1. Ir2Pt3 (R-3m, no. 166): TM calculated bandgap 0.00 eV
2. YO2 (P4_2/mnm, no. 136): SCAN calculated bandgap 0.00 eV
3. KAg3CdC6N6 (P312, no. 149): GGA-PBEsol calculated bandgap 2.20 eV
4. NbHf2Se2Te4 (P3m1, no. 156), on the lattice of NbMo2Se2Te4: HSE06 hybrid DFT calculated bandgap 0.00 eV
5. HfNbMoS6 (R3): rVV10 (remark: not the ground state) calculated bandgap 0.00 eV
6. Hg3HfSe2Br6 (P2_1/c, no. 14), +1.12% shear strain between [100] and [010]: HSE06 hybrid DFT calculated bandgap 3.08 eV
7. Sc6AsP2Sb3 (C2/m, no. 12), -1% biaxial strain in the (010) plane: r2SCAN meta-GGA calculated bandgap 0.00 eV
8. OsO2F4 (P6_1, no. 169), +1% biaxial strain in the (0001) plane: rVV10 calculated bandgap 1.96 eV
9. LiVPO5 (C2/m, no. 12): HSE03 calculated bandgap 2.63 eV
10. Zr10NbW (P-1, no. 2): HSE06 hybrid DFT calculated bandgap 0.00 eV
11. CAl4Cl6O (R3m, no. 160), at 1 GPa: GW (G₀W₀@HSE06) calculated bandgap 4.63 eV
12. MgTiO3 perovskite (Pnma, no. 62): DD-r²SCANH calculated bandgap 4.48 eV; vs lab value: MgTiO3 (R-3): band gap = 3.7 eV (298 K)
13. HfSnPtTe6 (P3m1, no. 156), at 3 GPa: HSE06+D3(BJ) calculated bandgap 0.00 eV
14. TlSe-type InGaSe2 (I4/mcm), started as I4cm: SCAN calculated bandgap 0.00 eV
15. Al3S4 (P-43m): HISS calculated bandgap 0.00 eV
16. Ta4Ga3Al (Pmm2): HISS+SOC calculated bandgap 0.00 eV
17. C8H10Sb2 (P2_1/c, no. 14): HSE06+D3(BJ) calculated bandgap 0.34 eV
18. RuNi2Pt2Pd (P4/mmm, no. 123), -2% biaxial strain in the (001) plane: WC calculated bandgap 0.00 eV
19. KIrSe2 (R-3m, no. 166): GW (G₀W₀@HSE06) calculated bandgap 2.02 eV
20. Sr4Ag3Ga (Pmm2, no. 25), on the lattice of Sr4Zn3Ga: HISS calculated bandgap 0.00 eV
21. IrGe (P2_1/c, no. 14): HSE12s calculated bandgap 0.00 eV; vs lab value: IrGe (Pnma): band gap = 0 eV (a metal, no gap)
22. C22H12S2 (P21), +4.5% shear strain between [010] and [100]: HSE06+D3(BJ) (remark: doubtful: the cells may differ in a second way, such as a distortion that only some of them made, so their differences needn't come from the stated change) calculated bandgap 2.00 eV
23. Lu3In3Se2S4 (P1, no. 1): PBE0 calculated bandgap 1.82 eV
24. Ti3Ru4Ni2Al3 (P-3m1, no. 164), P-3m1 order with 33% unlike pairs: r2SCAN meta-GGA calculated bandgap 0.00 eV